Simulation summary

rSCAN run on rock salt InN in #225 finished: atomic volume = 13 Å³/atom; vs expt.: InN (P63mc): volume = 15.39 Å³/atom (diffraction)
PET-OMAD-S (machine-learned potential) run on ordered AlP₀.₅As₀.₅ in #156 (remark: without LO-TO splitting) finished: highest-frequency Γ mode without LO–TO splitting = 410 cm^-1
PBE run on NaO in Immm finished: harmonic mean of the directional hole effective masses = 2.901 m0
PBEsol run on CuZr in Cmcm finished: D_calc = 7.586 g/cm^3, average distance from each atom to its closest neighbor = 2.617 Å, cell length a = 3.192 Å, unit cell dimension b = 10.40 Å, unit-cell parameter c = 4.082 Å, closest interatomic contact involving copper = 2.505 Å; vs expt.: CuZr (amorphous, metallic glass): density = 7.33 g/cm³
PBE run on PbSnO₃ in #38, (010) biaxial strain, ε = +0.75% finished: atomic volume = 14 Å³/atom; vs expt.: unstrained PbSnO3 (Fd-3m): volume = 15.39 Å³/atom (diffraction)
HSE03 run on Ga2TeSe in R3m finished: theoretical band gap Eg = 0.8 eV; vs expt.: GaTe0.5Se0.5 (alloy, monoclinic, C2/m): band gap = 1.8 eV (nanostructure, photoluminescence)
HSEsol run on ZrCrN₂ in #164, at the lattice parameters of ZrMoN₂ finished: net magnetic moment μ = 0.7 Bohr magnetons per atom
PET-OMat-S (machine-learned potential) run on HfAuAl in #216 finished: polycrystalline longitudinal sound velocity = 4.244 km/s, transverse acoustic velocity vT in polycrystalline form = 2.142 km/s, elastic-constant Debye temperature TD = 260.6 K
LAK run on Cr₃Se₄ in #12, at the lattice parameters of Cr₃Te₄ finished: net magnetic moment μ = 1.4 Bohr magnetons per atom
PBEsol run on V₂GaN MAX phase, under uniaxial strain of +2% in the [0001] direction finished: density of states within about 0.2 eV of the Fermi energy = 0.800 states/eV per atom, strain energy Es = 3.020 meV per atom, σ_uniaxial (tensile > 0) = 4.119 GPa
r2SCAN run on Pd₈In₃Sn in #187, at 12 gigapascals finished: atomic volume = 16 Å³/atom
PBE run on brownmillerite-type Sr₂In₂O₅, uniaxially strained by -3% along [001], zero transverse strain finished: strain energy Es = 7.634 meV per atom, σ_uniaxial (tensile > 0) = -4.948 GPa